DFT results

VMgSi2O6 (space group C2/c, monoclinic) by r2SCAN+U → bulk elastic modulus 124 GPa
pyrite-type platinum pernitride by DFT (r2SCAN) → bulk elastic modulus 321 GPa [observed: bulk modulus 354 GPa (X-ray equation of state)]